Q: What does MACE-MPA-0 (machine-learned potential) give for cubic TiMnRhGe (F-43m) (ε_biax = +0.8% in the (001) plane) (remark: without LO-TO splitting)?
A: The maximum zone-center phonon frequency (no LO-TO splitting) is 244 1/cm.

Q: What does DFT (PBEsol) give for tetragonal ordered Mg0.25Zn0.75S (P-4m2) (remark: without LO-TO splitting)?
A: The maximum zone-center phonon frequency (no LO-TO splitting) is 399 1/cm.

Task: estimate the DFT (PBEsol) result for tetragonal Mg2Ir2P (P4/mbm) (remark: without LO-TO splitting).
Answer: maximum zone-center phonon frequency (no LO-TO splitting) 422 1/cm

Task: estimate the DFT (PBEsol) result for tetragonal KSr2NSe (P4/mmm) (remark: without LO-TO splitting).
Answer: maximum zone-center phonon frequency (no LO-TO splitting) 348 1/cm

Task: estimate the DFT (PBEsol) result for trigonal In5AlAs2Sb4 (P3m1) (ε_biax = -2% in the (0001) plane) (remark: without LO-TO splitting).
Answer: maximum zone-center phonon frequency (no LO-TO splitting) 336 1/cm

Task: estimate the rev-vdW-DF2 result for hexagonal IrB (P63/mmc) (remark: without LO-TO splitting).
Answer: maximum zone-center phonon frequency (no LO-TO splitting) 625 1/cm

Q: What does DFT (PBEsol) give for orthorhombic W2Ru5Ag (Amm2) (remark: without LO-TO splitting)?
A: The maximum zone-center phonon frequency (no LO-TO splitting) is 254 1/cm.

Q: What does DFT (PBEsol) give for tetragonal ZrRu4Al3 (P4/mmm) (remark: without LO-TO splitting)?
A: The maximum zone-center phonon frequency (no LO-TO splitting) is 350 1/cm.

Task: estimate the DFT (PBEsol) result for orthorhombic Ca2NiAuIn4 (Amm2) (remark: without LO-TO splitting).
Answer: maximum zone-center phonon frequency (no LO-TO splitting) 192 1/cm

Task: estimate the optB86b-vdW result for cubic LuAl (Pm-3m) (+1.6% axial strain along [001] at fixed cross-section) (remark: without LO-TO splitting).
Answer: maximum zone-center phonon frequency (no LO-TO splitting) 228 1/cm

Q: What does MACE-MPA-0 (machine-learned potential) give for SnGe9 (I-4m2) (remark: without LO-TO splitting)?
A: The maximum zone-center phonon frequency (no LO-TO splitting) is 265 1/cm.

Q: What does SevenNet-l3i5 (machine-learned potential) give for cubic Ti2CoIn (F-43m) (remark: without LO-TO splitting)?
A: The maximum zone-center phonon frequency (no LO-TO splitting) is 249 1/cm.

Q: What does MACE-MPA-0 (machine-learned potential) give for tetragonal ZnBiO2I (I4mm) (remark: without LO-TO splitting)?
A: The maximum zone-center phonon frequency (no LO-TO splitting) is 499 1/cm.

Task: estimate the PET-OMat-S (machine-learned potential) result for rhombohedral InGa3AlSb5 (R3m) (ε_biax = +2% in the (0001) plane) (remark: without LO-TO splitting).
Answer: maximum zone-center phonon frequency (no LO-TO splitting) 304 1/cm

Q: What does r2SCAN meta-GGA give for cubic NbCoNiAl (F-43m) (+2% axial strain in the [111] direction) (remark: without LO-TO splitting)?
A: The maximum zone-center phonon frequency (no LO-TO splitting) is 312 1/cm.

Q: What does r2SCAN+D3(BJ) give for monoclinic ordered Hf0.5Ti0.5Se3 (Pm) (keeping the HfTiS6 lattice) (remark: without LO-TO splitting)?
A: The maximum zone-center phonon frequency (no LO-TO splitting) is 336 1/cm.

Q: What does HSE06 hybrid DFT give for tetragonal PtRhCuAl (P42/mmc) (remark: without LO-TO splitting)?
A: The maximum zone-center phonon frequency (no LO-TO splitting) is 371 1/cm.

Task: estimate the r2SCAN meta-GGA result for cubic WMo2Cr (F-43m) (ε_biax = -0.75% in the (001) plane) (remark: without LO-TO splitting).
Answer: maximum zone-center phonon frequency (no LO-TO splitting) 272 1/cm

Task: estimate the CHGNet 0.3.0+D3(BJ) (machine-learned potential) result for orthorhombic SiH3I (Pmn21) (at a pressure of 3 GPa) (remark: without LO-TO splitting).
Answer: maximum zone-center phonon frequency (no LO-TO splitting) 2498 1/cm

Q: What does HSE06 hybrid DFT give for Ni3CuAl4 (P4/mmm) (remark: without LO-TO splitting)?
A: The maximum zone-center phonon frequency (no LO-TO splitting) is 361 1/cm.

Task: estimate the r2SCAN+D3(BJ) result for triclinic C2INO (P-1) (at a pressure of 8 GPa) (remark: without LO-TO splitting).
Answer: maximum zone-center phonon frequency (no LO-TO splitting) 2270 1/cm

Task: estimate the r2SCAN meta-GGA result for monoclinic CaV2O6 (C2/m) (ε_biax = -1.5% in the (001) plane) (remark: without LO-TO splitting).
Answer: maximum zone-center phonon frequency (no LO-TO splitting) 1003 1/cm
Experimentally, unstrained CaV2O6 (C2/m) has a highest zone-centre phonon of 958 cm⁻¹ (powder, Raman spectroscopy).

Task: estimate the HSE06 hybrid DFT result for cubic MnCo (Pm-3m) (+3.6% biaxial strain parallel to (110), zero out-of-plane strain) (remark: doubtful; without LO-TO splitting).
Answer: maximum zone-center phonon frequency (no LO-TO splitting) 232 1/cm

Q: What does rVV10 give for YGaI4 (C2/m) (remark: without LO-TO splitting)?
A: The maximum zone-center phonon frequency (no LO-TO splitting) is 170 1/cm.

Q: What does HSE06 hybrid DFT give for tetragonal IrNiCu (I4mm) (at a pressure of 10 GPa) (remark: without LO-TO splitting)?
A: The maximum zone-center phonon frequency (no LO-TO splitting) is 285 1/cm.

Q: What does r2SCAN meta-GGA give for Pb4CdSTe4 (R-3m) (+3% uniaxial strain along [1-100]) (remark: without LO-TO splitting)?
A: The maximum zone-center phonon frequency (no LO-TO splitting) is 188 1/cm.

Q: What does HSE06 hybrid DFT give for Gd3AlC (Pm-3m) (-1.2% biaxial strain in the (001) plane) (remark: without LO-TO splitting)?
A: The maximum zone-center phonon frequency (no LO-TO splitting) is 284 1/cm.

Task: estimate the PET-OMat-S (machine-learned potential) result for tetragonal SrCuNiP2 (I-4m2) (remark: without LO-TO splitting).
Answer: maximum zone-center phonon frequency (no LO-TO splitting) 300 1/cm

Task: estimate the PET-OMAD-S (machine-learned potential) result for HfTaNi4Si4 (Cmmm) (remark: without LO-TO splitting).
Answer: maximum zone-center phonon frequency (no LO-TO splitting) 545 1/cm

Q: What does MACE-MPA-0 (machine-learned potential) give for trigonal Zr5WC3 (P3m1) (remark: without LO-TO splitting)?
A: The maximum zone-center phonon frequency (no LO-TO splitting) is 485 1/cm.

Task: estimate the DFT (PBEsol) result for 15R-SiC (remark: without LO-TO splitting).
Answer: maximum zone-center phonon frequency (no LO-TO splitting) 923 1/cm
Experiment gives SiC (R3m) a highest zone-centre phonon of 965 cm⁻¹ (15R, Raman).

Q: What does PET-OMat-S (machine-learned potential) give for ScRuCo2C (P4/mmm) (+2% biaxial strain in the (001) plane, other dimensions held) (remark: without LO-TO splitting)?
A: The maximum zone-center phonon frequency (no LO-TO splitting) is 544 1/cm.